Ta2VNi (P4/mmm) / MACE-MPA-0 (machine-learned potential) / volume 15.1 Å³/atom
Zr3Rh2NiGa3 (P-62m) / r²SCAN / volume 16.5 Å³/atom
Al5As4Sb (I-4m2), -1% uniaxial strain along [001] / PET-OMat-S+D3(BJ) (machine-learned potential) / volume 23.9 Å³/atom
LiAlS2 (lithium aluminum disulfide) (#122) / PET-OMat-S (machine-learned potential) / volume 20.1 Å³/atom
NiAu4Li (P4/mmm) / r²SCAN / volume 15.5 Å³/atom
Ti4S5Te3 (P3m1), +2.4% uniaxial strain along [11-20] / HSE06+D3(BJ) / volume 20.9 Å³/atom
beta-zinc pyrophosphate (#12) / HISS / volume 10.7 Å³/atom; vs observed: Zn2P2O7 (C2/c): volume = 10.96 Å³/atom (diffraction)
Hf2CS (#166) / PBEsol / volume 14.7 Å³/atom
Mg6ZnO7 (#166), under 4 GPa / PBEsol / volume 9.2 Å³/atom
Lu2Se3 (R-3c) / SevenNet-l3i5+D3(BJ) (machine-learned potential) / volume 26.5 Å³/atom
Cs2ThBr2Cl3I (#42) / MACE-MPA-0 (machine-learned potential) / volume 43.5 Å³/atom
HgGeS (P3m1), -1.2% biaxial strain in the (0001) plane / BEEF-vdW / volume 29.5 Å³/atom